First-principles data

r2SCAN+rVV10 run on C8H28F6N2O4V2 in #2, at 2 GPa finished: net magnetic moment μ = 0.04 μB/atom
r2SCAN+D4 run on C6H16ClIN2Zn in #15, at 3 GPa finished: volume = 9.0 Å³ per atom; vs experiment: C6H16ClIN2Zn (C2/c) at ambient pressure: volume = 10.90 Å³/atom (100 K, diffraction)
optB88-vdW run on L12 Fe3Pt in Pm-3m, +4.5% uniaxial strain along [110], other dimensions held finished: net magnetic moment μ = 2.15 μB/atom; vs experiment: unstrained Fe0.75Pt0.25 (Pm-3m): saturation moment per atom = 2.15 μB
LDA run on PbSiGe2 in Amm2 finished: density of states N(E) averaged over approximately EF ± 0.2 eV = 0.089 states/eV per atom
RPA@PBEsol run on PtS3SeV in #156, FM spin arrangement (remark: doubtful: it includes the strain energy of another functional's geometry) finished: E_form = -0.66 eV/atom
GGA-PBEsol run on BiSc2Se3Y2 in #65, at the lattice parameters of Y2Sc2BiTe3 finished: calculated bandgap energy = 0.00 eV
WC run on RuNiSi in P4/nmm (remark: doubtful: it includes the strain energy of another functional's geometry) finished: E_form = -0.42 eV/atom
v2-sregTM run on YAu3B2 in P6/mmm finished: density of states N(E) averaged over approximately EF ± 0.2 eV = 0.544 states/eV per atom
HSE06+BSE run on O2SSeTe2 in #6, -1% isotropic strain within the (001) plane finished: median optical transition energy = 4.199 eV
MACE-MPA-0 (machine-learned potential) run on Hf2Rh2GaAl in P-6m2 finished: E_form = -0.77 eV/atom
HSE run on Cu2Ga4VZr in #99, -1.5% uniaxial strain parallel to [100] finished: volume = 15.2 Å³ per atom
HSE run on ordered AlAs0.25Sb0.75 in #160 finished: calculated direct gap Eg,dir = 1.078 eV
r²SCAN run on Ba4Se10Zr3 in #139 finished: cell length a = 5.244 Å, unit-cell parameter c = 37.24 Å, mass density = 5.229 g/cm^3, avg. NN distance rNN = 2.811 Å
mBEEF run on BaB2HfO6 in R-3 finished: CBM effective mass = 1.21 mₑ
r²SCAN run on TlHF2 in R-3m (remark: doubtful) finished: hole eff. mass (directional harmonic avg.) = 3.182 mₑ
GGA-PBEsol run on Al4BGaP6 in #8 finished: hole eff. mass (directional harmonic avg.) = 0.378 mₑ
AM05 run on CoO2Zn in #47 finished: maximum spin magnetic moment on a single atom = 2.350 μ_B
r²SCAN run on HfPbPd in #216 finished: volume = 21.9 Å³ per atom
r²SCAN run on KScTe2 in #194 finished: bulk modulus B = 33 GPa
r²SCAN run on CoCsS2 in #71 finished: cell length a = 5.371 Å, lattice constant b = 7.185 Å, unit-cell parameter c = 12.15 Å, mass density = 3.627 g/cm^3, avg. NN distance rNN = 2.537 Å
LDA run on AlAs2In4N3 in #8, +2% uniaxial strain parallel to [010] finished: calculated bandgap energy = 0.00 eV
WC run on Cs2I5OTa in #107 finished: hole eff. mass (directional harmonic avg.) = 0.905 mₑ
GGA-PBEsol run on NiPd3Zn2 in #123 finished: mass density = 10.56 g/cm^3, avg. NN distance rNN = 2.578 Å, cell length a = 3.014 Å, unit-cell parameter c = 8.809 Å, mean bond length between the Zn site and its 8 nearest neighbours = 2.601 Å
PET-MAD-S 1.6 (machine-learned potential) run on Mg2SeSn3Te4 in #160 finished: wavenumber of the lowest-lying optical phonon at the Brillouin zone centre (negative if imaginary) = 33.78 cm⁻¹
HSEsol+SOC run on N4Sn3 in #62 finished: CBM effective mass = 0.14 mₑ
BEEF-vdW run on ordered Pt5Al0.5Ga0.5As in #139 finished: volume = 16.3 Å³ per atom
DD-r2SCANH run on Cs6OS2 in #164, at 0.5 GPa finished: absorption edge at α = 10 μm⁻¹ = 4.457 eV, reflectivity R(λ = 589 nm) = 10.32 %, 589 nm refractive index = 1.946, 589 nm extinction coefficient = 0.000, 193 nm refractive index = 1.810, 193 nm extinction coefficient = 0.968
GGA-PBEsol run on CoH5Sr2 in #107 finished: Debye temperature from elastic wave velocities = 392.6 K
r2SCAN+D3(BJ) run on C8H2F4S4 in C2/m, at 4.5 GPa finished: hole eff. mass (directional harmonic avg.) = 1.353 mₑ
r2SCAN+rVV10 run on HfS2 in #166 finished: calculated direct gap Eg,dir = 2.208 eV
EAM (force field) run on Co5Pd4 in I4/mmm finished: wavenumber of the lowest-lying optical phonon at the Brillouin zone centre (negative if imaginary) = 112.5 cm⁻¹
r²SCAN run on AgC4CuN6 in #38 (remark: doubtful) finished: hole eff. mass (directional harmonic avg.) = 6.681 mₑ